Computed values

r2SCAN run on Sn2Co3S2 (R-3m, No. 166) finished: density of states within about 0.4 eV of the Fermi level = 0.367 states/eV per atom, spin polarisation near the Fermi level = 52.82 %, largest spin moment on one atom = 0.423 μB; vs experiment: ordered moment 0.3 μB (rhombohedral shandite, for Co, earlier transport measurements as cited)
WC run on InZn3Cu4La2 (P-4m2, No. 115), neutral Cu vacancy defect (Vac_Cu) (site 3 of 3), supercell size: 30 atoms finished: density of states within about 0.4 eV of the Fermi level = 0.678 states/eV per atom
r2SCAN run on Al2Ag3Cu3Ni2 (Pm, No. 6) finished: density of states within about 0.4 eV of the Fermi level = 0.540 states/eV per atom, spin polarisation near the Fermi level = -34.83 %, largest spin moment on one atom = 0.505 μB, energy of mixing from NiCu3Al and NiAg3Al in the R3m structure = 30.97 meV/atom
r2SCAN+SOC run on GaMo2C MAX phase (P63/mmc, No. 194), Sn substitutional on Mo (Sn_Mo), on 1 of 16 sublattice sites finished: density of states within about 0.4 eV of the Fermi level = 0.573 states/eV per atom
TM run on SnGa3Ir4Ca2 (P-4m2, No. 115), neutral native Ga interstitial (Ga_i), supercell size: 30 atoms finished: density of states within about 0.4 eV of the Fermi level = 0.399 states/eV per atom
PBEsol run on CuCo2Ru (R3m, No. 160), Mn substitutional on Co (Mn_Co) (site 4 of 4), x_Mn = 6.25% (remark: doubtful) finished: density of states within about 0.4 eV of the Fermi level = 1.156 states/eV per atom, spin polarisation near the Fermi level = -15.53 %, net spin moment of the cell = 16.95 μB, largest spin moment on one atom = 2.534 μB
HSE06 run on In3Pd4MgBa2 (P-4m2, No. 115) finished: density of states within about 0.4 eV of the Fermi level = 0.444 states/eV per atom
r2SCAN run on TaMoCo4Pt2 (Amm2), neutral Mo-on-Ta antisite, 32-atom cell finished: density of states within about 0.4 eV of the Fermi level = 0.589 states/eV per atom, spin polarisation near the Fermi level = 13.80 %, net spin moment of the cell = 15.87 μB, largest spin moment on one atom = 1.310 μB